ordered Sn₀.₅Si₀.₅O₂ [Pmmm] (pressurized to 20 GPa) was studied in GGA-PBE, where its distance from Sn to its farthest first-shell neighbor equals 2.023 Å and its ΔV/V_0 equals -7.678 %.

BaAl2ZrO6 [R32] was studied in rigid-ion Morse (force field) (remark: without LO-TO splitting), where its ω_max(Γ) equals 866 cm⁻¹.

Within PBEsol+D3(BJ), a 2D form of bismuth trisulfide (-1% in-plane biaxial strain) is found to have a strain energy of 1.462 meV atom⁻¹ and a mean in-plane 2D stress (positive = tensile) of -0.684 N/m.

MoSeTe [R3m] (-1.2% biaxial strain in the (0001) plane) was studied in GW (G0W0 from PBEsol), where its theoretical minimum direct band gap equals 1.710 eV.

Within r²SCAN, monostrontium ruthenate [I4/mcm] (-3% biaxial strain in (001), no Poisson relaxation) is found to have a mean nearest-neighbor separation of 2.060 Å, a shortest center-to-vertex distance in the Sr coordination polyhedron of 2.495 Å and a distance from Sr to its farthest first-shell neighbor of 3.041 Å.

Within GGA-PBEsol, Cr₃TaCN₃ [P3m1] is found to have a cell volume per atom of 8.7 Å³/atom.

Within GGA-PBE, Ti2RuIrO8 [Cmm2] (-2% uniaxial strain along [010]) is found to have a net magnetization of 0.06 Bohr magnetons per atom.

A 2D form of tantalum(IV) selenide (-2% in-plane biaxial strain) was studied in GGA-PBE, where its lowest optical phonon frequency at Γ (imaginary shown as negative) equals 129.3 cm⁻¹.

Within GGA-PBEsol, CoAgCu [P3m1] is found to have a cell volume per atom of 13.0 Å³/atom.

In the lab, AgGaS2 (I-42d) shows a volume of 21.30 Å³/atom (diffraction). Within GGA-PBEsol, AGS [P4̄m2] is found to have a cell volume per atom of 20.9 Å³/atom.

ordered GaP₀.₆As₀.₄ [R3m] (+1% axial strain in the [0001] direction) was studied in GFN1-xTB (tight binding), where its cell volume per atom equals 23.2 Å³/atom.

V₄Nb₂N₃ [C2/m] was studied in MACE-MPA-0 (machine-learned potential), where its Hill shear modulus equals 86.26 GPa, its E_VRH equals 233.3 GPa, its ν_H equals 0.352, its longitudinal wave velocity of the polycrystalline aggregate equals 7.450 km s⁻¹, its S-wave velocity of the polycrystalline material equals 3.556 km s⁻¹ and its Debye characteristic temperature from elastic data equals 524.9 K.

ordered SnS₁.₅Se₀.₅ [Imm2] (ε = +2.4% along [100], all other strain components zero) was studied in r²SCAN, where its mean nearest-neighbor separation equals 2.603 Å, its shortest center-to-vertex distance in the Sn coordination polyhedron equals 2.576 Å and its distance from Sn to its farthest first-shell neighbor equals 2.709 Å.

Within GGA-PBEsol, Pd₃AgCuIn [P3m1] is found to have a cell volume per atom of 15.2 Å³/atom.

α-pearl ash was studied in GGA-PBE, where its electron effective mass m* equals 0.61 m_e.

Within GGA-PBEsol, HfZr2Ti2N5 [Immm] (-0.5% biaxial strain in the (001) plane) is found to have a D(E) averaged from about 0.2 eV below to about 0.2 eV above E_F of 0.373 states/eV per atom, a strain energy of 0.944 meV atom⁻¹ and a mean in-plane normal stress in the tension-positive convention of -2.853 GPa.

L12-ordered Au₃Cu (+1% axial strain in the [001] direction) was studied in GGA-PBEsol, where its lowest optical phonon frequency at Γ (imaginary shown as negative) equals 85.36 cm⁻¹.

Experiment gives unstrained LiAuI4 (P21/c) a volume of 33.09 Å³/atom (diffraction). LiAuI4 [P21/c] (+0.5% biaxial strain in the (001) plane) was studied in PBE+D3(BJ), where its cell volume per atom equals 32.1 Å³/atom.

In₅AlN₆ [P31m] was studied in r2SCAN+D3(BJ)-ATM, where its electron effective mass m* equals 0.08 m_e.

Within GGA-PBEsol, FeCoB₂ [Pmn2₁] (+1% isotropic strain within the (001) plane) is found to have a cell volume per atom of 7.8 Å³/atom.

Within GGA-PBEsol, Sr₂ZrRuO₆ [P4/mmm] (remark: not the ground state) is found to have a cell volume per atom of 13.0 Å³/atom.

ordered InCaAs₀.₅Sb₀.₅ [P4mm] was studied in GGA-PBE, where its ρ equals 4.708 g/cm³, its mean nearest-neighbor separation equals 2.870 Å, its a-axis lattice constant equals 5.069 Å, its lattice parameter c equals 6.952 Å and its average distance from the In site to its first coordination shell equals 3.246 Å.

Experiment gives Ba2PbO4 (I4/mmm) a band gap of 1.45 eV (powder, diffuse reflectance). Within LDA, barium orthoplumbate [Pbam] is found to have a theoretical band gap E_g of 1.12 eV.

ordered Sc₀.₆Ga₀.₄N [R3̄m] was studied in MACE-MPA-0 (machine-learned potential), where its enthalpy of formation equals -1.16 eV atom⁻¹.

AuNiPdSn [P3m1] (-3% isotropic strain within the (112̄0) plane) was studied in GGA-PBEsol (remark: doubtful: the k-mesh, or the interpolation on it, may be too coarse), where its D(E) averaged from about 0.2 eV below to about 0.2 eV above E_F equals 0.499 states/eV per atom.

Within r²SCAN, MgY2O4 [I4/mmm] (at 4 GPa) is found to have an a-axis lattice constant of 3.729 Å, a lattice parameter c of 11.70 Å, a ρ of 5.429 g/cm³, a mean nearest-neighbor separation of 2.016 Å, a shortest center-to-vertex distance in the O coordination polyhedron of 1.865 Å and a distance from O to its farthest first-shell neighbor of 2.148 Å.

ordered ZnS₀.₅Se₀.₅ [Pmn2₁] was studied in PET-MAD-S 1.6 (machine-learned potential), where its lowest optical phonon frequency at Γ (imaginary shown as negative) equals 68.36 cm⁻¹.

SrNiOS [Pmmm] was studied in GGA-PBE, where its cell volume per atom equals 18.2 Å³/atom.

Within r²SCAN, Li₄NiHg₂Sn [R3m] is found to have an a-axis lattice constant of 4.485 Å, a lattice parameter c of 22.61 Å, a ρ of 7.670 g/cm³, a mean nearest-neighbor separation of 2.641 Å, a shortest center-to-vertex distance in the Li coordination polyhedron of 2.516 Å and a distance from Li to its farthest first-shell neighbor of 3.370 Å.

HgZnTe2 [R-3m] (on the lattice of PbZnTe2) was studied in LDA, where its D(E) averaged from about 0.2 eV below to about 0.2 eV above E_F equals 0.594 states/eV per atom and its mean Fermi speed equals 5.624 10⁵ m/s.

PbZrO₂Se [P4/mmm] was studied in GGA-PBE, where its bulk modulus B equals 101 GPa.

WNbCo₆ [P4/mmm] was studied in PET-OMat-S (machine-learned potential), where its lowest optical phonon frequency at Γ (imaginary shown as negative) equals 135.4 cm⁻¹.